First-principles data

## ⅓ Cl + ⅓ F + ⅓ H on diamond (111) at +1.1% strain
PBEsol results
remark: counted from the hydrogen-terminated face
Δ(surface stress): -3.25 N/m

## CuTaTc2S4 (space group P-1)
r2SCAN results
density: 6.89 g/cm³
decomposition energy ΔEd (compound minus competing phases): 15 meV/atom
cohesive energy: 5.32 eV atom⁻¹

## Tl in the Cu matrix at −0.7 GPa and a temperature of 430 °C
VASP (PBE) results
remark: positive pressure is hydrostatic tension
binding energy of the solute–vacancy pair: 0.397 eV
energy barrier for exchange: 0.160 eV
activation energy Q for solute diffusion: 1.49 eV
common logarithm of the diffusion constant of the solute in cm²/sec: -12.76

## orthorhombic MnFeP (space group Pnma)
r2SCAN results
density: 6.78 g/cm³
decomposition energy ΔEd (compound minus competing phases): 36 meV/atom
cohesive energy: 4.26 eV atom⁻¹
electronic density of states at the Fermi level N(EF): 0.19 per eV per atom

## Ra3BiBO3 (space group P63/mmc)
r²SCAN+rVV10 results
V/N: 26.9 Å³ per atom

## ZrRu2SiC (space group Cmcm)
r2SCAN results
V/N: 14.1 Å³ per atom

## LaThTc4 (space group P-3m1)
PBE results
enthalpy of formation: -0.01 eV atom⁻¹

## NaMgH3 (space group R-3)
r2SCAN results
V/N: 11.8 Å³ per atom
measured: NaMgH3 (Pnma): volume = 11.39 Å³/atom (diffraction)

## Mg3Al2O6 (space group C2/m)
HSE06 results
calculated electronic band gap: 6.93 eV

## SiC: 4H-SiC with 3 C removed, structure 284ddf
Our DFT code (PBEsol) results
energy change from the start: -0.77 eV

## Th7Ni3 (space group P63mc)
PBE results
enthalpy of formation: -0.28 eV atom⁻¹

## ZnTiN2 (space group Pmc21)
r²SCAN+rVV10 results
enthalpy of formation: -1.10 eV atom⁻¹